| Formula | Space group | Case | Theory | Remark | Result | observed |
|---|---|---|---|---|---|---|
| HfMoSeTe3 | P3m1 | +2% biaxial strain parallel to (0001) | r²SCAN+rVV10 | - | theoretical band gap 0.00 eV | - |
| O7Sr2Ta2 | Fd-3m | - | DFT (PBE) | - | mean electron mass 0.75 electron masses | - |
| LaLiP2Pb | Pmmm | -1.5% biaxial strain parallel to (001) | DFT (PBE) | - | density of states within about 0.2 eV of the Fermi level 0.290 states/eV per atom; mean in-plane stress, positive in tension -2.287 GPa | - |
| CoCuNi | C2 | -4.5% biaxial strain parallel to (010) | AM05 | - | density of states within about 0.2 eV of the Fermi level 1.143 states/eV per atom; spin polarisation near the Fermi level -71.80 %; largest spin moment on one atom 1.509 μB; energy relative to the unstrained cell 60.72 meV/atom; mean in-plane stress, positive in tension -20.23 GPa | - |
| O3RuSr | I4/mcm | - | DFT (PBE) | - | density of states within about 0.2 eV of the Fermi level 0.453 states/eV per atom; spin polarisation near the Fermi level -31.85 % | - |
| Bi2GeS4 | - | 2D slab | DFT (LDA) | doubtful | work function 6.18 eV | - |
| CHf2NTi4 | P-3m1 | at the lattice parameters of Ti4V2CN | PBEsol+SOC | - | density of states within about 0.2 eV of the Fermi level 0.743 states/eV per atom | - |
| Sn | P63/mmc | - | PET-OMat-S (machine-learned potential) | - | volume 36.8 Å³ per atom | Sn (I41/amd): volume = 27.06 Å³/atom (298 K, diffraction) |
| MgNi2Pr2 | P4/mbm | - | DFT (PBE) | - | lattice constant a 7.523 Å; lattice constant c 3.915 Å | a = 7.544 Å (X-ray diffraction) |
| LaAlO3 | Imma | at 9 GPa | DFT (LDA) | - | density 7.010 g/cm³; mean distance to the nearest neighbour 1.976 Å; shortest distance from Al to another atom 1.854 Å | LaAlO3 (pseudocubic perovskite, R-3c) at ambient pressure: density = 6.51 g/cm³ (single crystal, 298 K) |
| YTaCu2Si4 | P4mm | +2.4% biaxial strain in the (110) plane | DFT (PBEsol) | - | strain normal to the (110) plane -1.255 % | - |
| Al4Ni2Ti3 | C222 | - | DFT (PBEsol) | - | density of states within about 0.2 eV of the Fermi level 0.873 states/eV per atom | - |
| ordered Hf0.25Zr0.5Ti0.25N | Pmm2 | [100] axis strained uniaxially by -1% | DFT (PBE) | - | longest distance from Ti to its first shell of neighbours 2.217 Å; mean transverse strain 0.217 % | - |
| Bi4SbO4Br | C2/m | - | DFT (PBE) | - | theoretical band gap 0.00 eV | - |
| SrAl2HfO6 | Imm2 | -3% uniaxial strain along [100] | SevenNet-0+D3(BJ) (machine-learned potential) | - | volume 10.1 Å³ per atom | - |
| H3MnNa | Pm-3m | +1.5% biaxial strain parallel to (111) | hybrid DFT (HSE06) | not the ground state | largest spin moment on one atom 4.212 μB | - |
| Cu2FeS4Sn | Fmm2 | +3% biaxial strain parallel to (100) | PET-OMat-S (machine-learned potential) | - | volume 20.7 Å³ per atom | unstrained Cu2FeS4Sn (P-42m): volume = 19.84 Å³/atom (diffraction) |
| CoGeNiSi | P4mm | at the lattice parameters of PtNiGeSi | WC | - | net moment 0.07 μB per atom | - |
| KSrNb2O6 | P4/mmm | - | MACE-MPA-0 (machine-learned potential) | - | volume 13.5 Å³ per atom | - |
| GaO3Sc | Cm | - | LAK | doubtful: it includes the strain energy of another functional's geometry | energy of formation -2.95 eV per atom | - |
| ordered CdS0.5Se0.5 | P3m1 | - | PET-MAD-S 1.6 (machine-learned potential) | - | lowest optical phonon at the zone centre (negative if imaginary) 31.67 cm⁻¹ | - |
| N3VW2 | R32 | ordered R32 structure with 67% unlike-atom pairs | DFT (LDA) | - | lattice constant a 4.836 Å; lattice constant c 8.268 Å; density 13.70 g/cm³; mean distance to the nearest neighbour 2.108 Å | - |
| MgNb2O6 | P42/mnm | -0.5% biaxial strain parallel to (001) | DFT (PBE) | - | theoretical smallest direct gap 2.271 eV | unstrained MgNb2O6 (Pbcn): optical gap = 4.2 eV (single crystal, 15 K, optical absorption edge) |
| MoSeTaTe3 | - | 2D slab, uniaxially strained in-plane by +1%, normal to a shortest lattice vector | DFT (r2SCAN) | - | transverse strain in the plane -0.103 % | - |